Simulation summary

BaAl2O4 in P6322 by r²SCAN => formation energy -3.32 eV/atom; vs observed: BaAl2O4 (hexagonal, P63): formation enthalpy = -2324.2 kJ/mol (298 K)
ordered Mg0.25Cd0.75S0.75Se0.25 in P3m1, at 2 GPa by HSE03 => calculated smallest direct gap 1.883 eV
Cs3K2AuSb2 in R-3m by r²SCAN+D4 => lowest optical phonon at the zone centre (negative if imaginary) 35.94 cm⁻¹, mean electronic relative permittivity 6.259, long-wavelength refractive index (mean over directions) 2.502
kawazulite (Bi2Te2Se), uniaxial [1-100] strain of +3% by PET-OMat-S+D3(BJ) (machine-learned potential) (remark: without LO-TO splitting) => highest zone-center phonon frequency 149 cm-1; vs observed: unstrained Bi2Te2Se (R-3m): highest zone-centre phonon = 157.7 cm⁻¹ (8 K, Raman scattering)
Fe5Al3 in Im-3m by EAM (force field) => lowest optical phonon at the zone centre (negative if imaginary) 118.3 cm⁻¹
Cs2PoBrCl5 in I4mm, +3% biaxial strain in the (100) plane, other dimensions held by PET-MAD-S 1.6 (machine-learned potential) => energy relative to the unstrained cell 4.929 meV/atom, mean in-plane stress, positive in tension 0.709 GPa
CsTlZrF6 in P312 by SCAN0 => calculated smallest direct gap 7.426 eV
VWCN in Pmn21, lattice fixed to that of NbWCN by LAK => density of states within about 0.2 eV of the Fermi level 0.107 states/eV per atom
ordered Mg0.4Hg0.4Zn0.2S in Cm by GGA-PBEsol (remark: doubtful) => mean electronic relative permittivity 6.372, long-wavelength refractive index (mean over directions) 2.524
TiO2 in P21/c by r²SCAN => lowest optical phonon at the zone centre (negative if imaginary) 10.16 cm⁻¹
Al2BAs3 in P3m1, uniaxial [0001] strain of -1% by DFT-LDA => calculated smallest direct gap 0.485 eV
Sc3PTe2 in I4/mmm by HSE (remark: without LO-TO splitting) => highest zone-center phonon frequency 418 cm-1
Ca2Ir in Fm-3m by PET-OMAD-S (machine-learned potential) (remark: without LO-TO splitting) => highest zone-center phonon frequency 209 cm-1
VB2 in P63/mmc by HSE => calculated band gap 0.00 eV; vs observed: VB2 (phase not stated): band gap = 0 eV (metallic, no gap)
ordered In0.2Sc0.2Al0.6N in R3m, uniaxial [0001] strain of -2.4% by HSE => calculated smallest direct gap 2.938 eV, energy relative to the unstrained cell 7.535 meV/atom, uniaxial stress, positive in tension -8.186 GPa
CaPtNiSi2 in I-4m2 by HSE => calculated band gap 0.00 eV
ordered Ge0.75Si0.25O2 in R-3, lattice fixed to that of Sn3SiO8 by optB86b-vdW => calculated band gap 0.00 eV
CaTl2GeSe4 in I-42m by r²SCAN+rVV10 => formation energy -0.86 eV/atom
ordered RhBiSe0.75S0.25 in R3, +1.6% strain along [11-20], no Poisson relaxation by HSE => calculated band gap 0.76 eV
BiAsSe in C2/m, at 1 GPa by DFT-LDA => lowest optical phonon at the zone centre (negative if imaginary) -46.21 cm⁻¹
In4GaP5 in I-4, -4.5% uniaxial strain along [100] by HSE => volume 24.1 Å³/atom
Cs2TeN2 in R-3m by MACE-MPA-0 (machine-learned potential) => elastic constant C44 4.71 GPa, Poisson's ratio (Hill average) 0.373, longitudinal speed of sound in a polycrystal 2.456 km/s, transverse speed of sound in a polycrystal 1.106 km/s, elastic Debye temperature 114.1 K
YPtAuAg in I-4m2 by r²SCAN+rVV10 => formation energy -0.68 eV/atom
BaLuAgSe3 in Cmcm by r²SCAN+D3(BJ) => hole mass (harmonic mean over directions) 0.441 m_e
Sc4S3O4 in Amm2 by GGA-PBEsol => hole mass (harmonic mean over directions) 0.662 m_e, shear modulus (Hill average) 49.29 GPa, Young's modulus (Hill average) 129.8 GPa, Poisson's ratio (Hill average) 0.316, longitudinal speed of sound in a polycrystal 7.022 km/s
Cu4HfTe4 in I-42m by BEEF-vdW => formation energy -0.29 eV/atom
ordered CuGaSe0.5Te1.5 in C2, (001) biaxial strain, ε = -3.6% by r²SCAN (remark: without LO-TO splitting) => highest zone-center phonon frequency 239 cm-1
TaVSi2Sb2 in P4mm by r²SCAN => lattice constant a 3.600 Å, lattice constant c 7.992 Å, density 8.525 g/cm³, mean distance to the nearest neighbour 2.651 Å, mean distance from Sb to its 4 nearest neighbours 2.792 Å
Zr3Sc2Zn in P4/mmm by vdW-DF-cx => density of states within about 0.2 eV of the Fermi level 1.119 states/eV per atom
GeAs2Te4 in R-3m, (0001) biaxial strain, ε = +1.2% by DFT-LDA => lowest optical phonon at the zone centre (negative if imaginary) -53.71 cm⁻¹
IrSb in P63/mmc by HSE => lowest optical phonon at the zone centre (negative if imaginary) 54.40 cm⁻¹
CsRbGeCl4 in I4mm, uniaxial [110] strain of +1% by r²SCAN => lowest optical phonon at the zone centre (negative if imaginary) -119.6 cm⁻¹